Compound; Symmetry; System; Theory; Remark; Computed band gap Eg [eV]; experiment
sodium platinum sulfide Na2PtS2; Immm; uniaxially strained by -1.6% along [010]; HSE06; -; 1.8; -
Pb5S2Se2Te; C2/m; uniaxial ε_[010] = -2.25%, ε⊥ = 0; GW (G0W0@HSE06); -; 0.7; -
MgCd4Zn3S8; P3m1; +1.6% uniaxial strain along [0001]; DD-r2SCANH; -; 2.7; -
PbSb2O6; P-31m; +1.5% uniaxial strain along [1-100]; PBEsol; -; 1.8; PbSb2O6 (P-31m): optical gap = 3.54 eV (taking the edge as indirect, at an unstated temperature, by diffuse reflectance, on a powder)
C22H24S2; P-1; at 1 GPa; GAM; -; 2.7; -
AgCuCdSiTe4; I-4; +1.6% (001) biaxial strain; HSE06; -; 1.1; -
intermetallic FePtNi3; Imm2; fixed FeCoNi3 cell; HSE03; -; 0.0; -
ordered MoS0.5Se1.5; P3m1; -1.5% (0001) biaxial strain; GW (G0W0@PBE); -; 1.3; -
W4IrPt3; Fmm2; +1.6% uniaxial strain along [010]; PBEsol; -; 0.0; -
Y4AsSb2Se; Cmmm; -; HSE06; -; 0.0; -
intermetallic CaIrNi; Imma; -; HSE06; -; 0.0; -
MnNi5; P-62m; -0.75% biaxial strain in the (0001) plane; HSE06; -; 0.0; -
Pb4MnSe2Te3; I4mm; +1.2% (001) biaxial strain; r2SCAN; not the ground state; 0.7; -
VGe; P213; -; PBEsol+DMFT; -; 0.0; -
intermetallic Nb6Fe7; R-3m; at a pressure of 2 GPa; r2SCAN; -; 0.0; -
Ta3SBr7; Cm; uniaxially strained by -1.5% along [010]; HSE12; -; 1.9; -
intermetallic EuHg; Pm-3m; -; HSE06; -; 0.0; -
BaRh2Sn; P63/mmc; -2% biaxial strain in the (10-10) plane; HSE06; -; 0.0; -
C5H5NO3; P-1; -; HISS; -; 5.0; -
V4ZnAlC2; P-6m2; +1% uniaxial strain along [1-100]; HSE06; -; 0.0; -
titanium iridium silicide TiIrSi; Pnma; uniaxial ε_[001] = +1%, ε⊥ = 0; r2SCAN; -; 0.0; -
lithium cadmium iodide LiCdI3; C2/m; uniaxially strained by -0.8% along [100]; rev-vdW-DF2; -; 2.3; -
C3H12GaN; R3m; at a pressure of 4 GPa; r2SCAN+D3(BJ); -; 5.8; -
Ru2NiSi2; I4mm; -; PBEsol; -; 0.0; -